First-principles data

| formula | symmetry | system | functional | remark | result | expt. |
|---|---|---|---|---|---|---|
| WTaSe3Te | P3m1, #156 | - | LDA | doubtful | density of states N(E) averaged over approximately EF ± 0.4 eV 0.465 states/eV per atom | - |
| ThCoSi3 | I4mm, #107 | Al_Si center (5-fold site), 1 out of 15 | r²SCAN | - | density of states N(E) averaged over approximately EF ± 0.4 eV 0.359 states/eV per atom | - |
| PrHg2Cd | Fm-3m, #225 | Al_Hg center, Al doping level: 25% | LDA (VWN) | not the ground state | density of states N(E) averaged over approximately EF ± 0.4 eV 2.209 states/eV per atom; degree of spin polarisation around EF 79.68 %; total spin magnetic moment of the cell 4.682 μ_B; maximum local spin moment 2.142 μ_B | - |
| MoNbTe4 | P-6m2, #187 | - | rVV10 | - | density of states N(E) averaged over approximately EF ± 0.4 eV 0.474 states/eV per atom | - |
| Ni3Cd2Sn2 | C2/m, #12 | - | GGA-PBEsol | - | density of states N(E) averaged over approximately EF ± 0.4 eV 0.609 states/eV per atom | - |
| B1 YSe | - | - | GGA-PBEsol | - | density of states N(E) averaged over approximately EF ± 0.4 eV 0.512 states/eV per atom | - |
| CoH | Fm-3m, #225 | - | vdW-DF-cx | - | density of states N(E) averaged over approximately EF ± 0.4 eV 0.709 states/eV per atom; degree of spin polarisation around EF -54.79 %; maximum local spin moment 1.106 μ_B | ordered moment 1.3 μB (powder, for Co) |
| La2GaAl2As | Imm2 | - | r²SCAN | - | density of states N(E) averaged over approximately EF ± 0.4 eV 0.300 states/eV per atom | - |
| TiSSe | - | Br_Se center in a sheet, Br doping level: 14.3% | GGA-PBEsol | - | density of states N(E) averaged over approximately EF ± 0.4 eV 0.318 states/eV per atom | - |
| ZrHf5C6 | C2/m | - | SCAN | - | density of states N(E) averaged over approximately EF ± 0.4 eV 0.131 states/eV per atom | - |
| Zr2TiNiSi4 | Pm, #6 | Ga_Si center (10-fold site), Ga doping level: 6.25% | GGA-PBEsol | - | density of states N(E) averaged over approximately EF ± 0.4 eV 0.530 states/eV per atom | - |
| Hf3Fe3Pb2Ge | P-6, #174 | - | GGA-PBE | doubtful | density of states N(E) averaged over approximately EF ± 0.4 eV 0.645 states/eV per atom; degree of spin polarisation around EF -34.90 % | - |
| HfZr2TiN4 | P2/m, #10 | S_N center (next to 2 Hf, 1 Ti and 3 Zr), 1 out of 16 | GGA-PBEsol | - | density of states N(E) averaged over approximately EF ± 0.4 eV 0.358 states/eV per atom | - |
| PbSiGe2 | P-4m2, #115 | O_i^0 center, 32 atoms/cell | GGA-PBEsol | - | density of states N(E) averaged over approximately EF ± 0.4 eV 0.116 states/eV per atom | - |
| NbReSi | P31m, #157 | - | GGA-PBEsol | - | density of states N(E) averaged over approximately EF ± 0.4 eV 0.581 states/eV per atom | - |
| WMoCuAl5 | P4/mmm, #123 | - | WC | - | density of states N(E) averaged over approximately EF ± 0.4 eV 0.188 states/eV per atom | - |
| HfTi4N5 | R-3m, #166 | - | r²SCAN | - | density of states N(E) averaged over approximately EF ± 0.4 eV 0.387 states/eV per atom | - |
| beta-Sb2Te3 | C2/m | Sn substituting for Sb (site 2 of 2), 1 in 12 | r2SCAN+D3(BJ) | - | density of states N(E) averaged over approximately EF ± 0.4 eV 0.549 states/eV per atom | - |
| RhB | P6_3/mmc, #194 | - | r2SCAN+rVV10 | - | density of states N(E) averaged over approximately EF ± 0.4 eV 0.124 states/eV per atom | - |
| Ti4S2Se3Te3 | P3m1, #156 | Sb_Te center (site 3 of 3), 1 out of 9 | r²SCAN | - | density of states N(E) averaged over approximately EF ± 0.4 eV 0.550 states/eV per atom | - |
| pyrite-type RhSe2 | Pa-3 | Sb substituting for Se, 6.25% Sb | GGA-PBEsol | - | density of states N(E) averaged over approximately EF ± 0.4 eV 0.615 states/eV per atom | - |
| Sc6CdIn | P-6m2, #187 | Hg_In center, 1 out of 6 | GGA-PBEsol | doubtful | density of states N(E) averaged over approximately EF ± 0.4 eV 1.350 states/eV per atom | - |
| Li2AgSn | Fm-3m, #225 | Li_Sn^0 center, 32 atoms/cell | r²SCAN | - | density of states N(E) averaged over approximately EF ± 0.4 eV 0.309 states/eV per atom | - |
| PdSe2 | Pa-3, #205 | Br_Se center, 1 out of 16 | GGA-PBEsol | - | density of states N(E) averaged over approximately EF ± 0.4 eV 0.537 states/eV per atom | - |